DFT results

With r²SCAN, we obtain for CrB-type NbB (Cmcm) (+2.25% biaxial strain in the (001) plane) a volume of 11.8 Å³/atom. As measured, unstrained NbB (Cmcm) has a volume of 11.39 Å³/atom (diffraction). With TM, we obtain for ThSi2-type YSi$_2$ a volume of 18.6 Å³/atom. In experiments on YSi2 (P6/mmm), the volume is 17.53 Å³/atom (diffraction). Calculations on intermetallic Mg$_2$In$_3$ (R$\bar{3}$m) with PBEsol yield a volume of 23.4 Å³/atom. With r²SCAN, we obtain for LaAuZn$_2$Si (lanthanum gold zinc silicide) (Imm2) (+2.4% [100] uniaxial strain) a volume of 19.5 Å³/atom. With r²SCAN, we obtain for intermetallic WGa$_{12}$ (Im$\bar{3}$) (remark: doubtful) a volume of 17.8 Å³/atom. With r2SCAN+D3(BJ), we obtain for ordered GaSe$_{0.75}$S$_{0.25}$ (P6$_3$mc) (at 3 GPa) a volume of 22.0 Å³/atom. Calculations on intermetallic AgCu$_3$ (C2/m) (under biaxial strain of +1.2% in the (001) plane) with LDA yield a volume of 12.3 Å³/atom. Calculations on Sc$_2$SiO (R$\bar{3}$m) with PBEsol yield a volume of 14.4 Å³/atom. With GFN1-xTB (tight binding), we obtain for GeSiC (P$\bar{3}$m1) a volume of 16.1 Å³/atom. With SevenNet-0 (machine-learned potential), we obtain for HfNbF$_6$ (hafnium niobium fluoride) (Fm$\bar{3}$m) a volume of 19.0 Å³/atom. Calculations on anorpiment (As$_2$S$_3$) (at 0.5 GPa) with PBEsol+D3(BJ) (remark: doubtful: it relaxed to a cell whose proportions differ from the given one's by over 8%) yield a volume of 20.9 Å³/atom. When As2S3 (P-1) at ambient pressure is measured, the volume is 24.42 Å³/atom (diffraction). With PBEsol, we obtain for intermetallic Ni$_4$Rh (I4/m) a volume of 11.1 Å³/atom. Calculations on ScCo$_3$B$_2$ (scandium cobalt boride) (P6/mmm) with WC yield a volume of 9.9 Å³/atom. As measured, it has a volume of 10.27 Å³/atom (diffraction). With PET-OMat-S+D3(BJ) (machine-learned potential), we obtain for TiSn$_2$PtSe$_8$ (titanium tin platinum selenide) (P2/m) (remark: doubtful: it relaxed to a cell whose proportions differ from the given one's by over 8%) a volume of 23.2 Å³/atom. Calculations on ordered Zr$_{0.75}$Ti$_{0.25}$O$_2$ (P$\bar{4}$3m) (at 2.5 GPa) with HSE06 yield a volume of 10.7 Å³/atom. With PET-OMat-S (machine-learned potential), we obtain for β-Li$_3$PO$_4$ (Pmn2$_1$) (-1% [100] uniaxial strain) a volume of 9.9 Å³/atom. Experiment gives unstrained Li3PO4 (Pmn21) a volume of 9.72 Å³/atom (diffraction).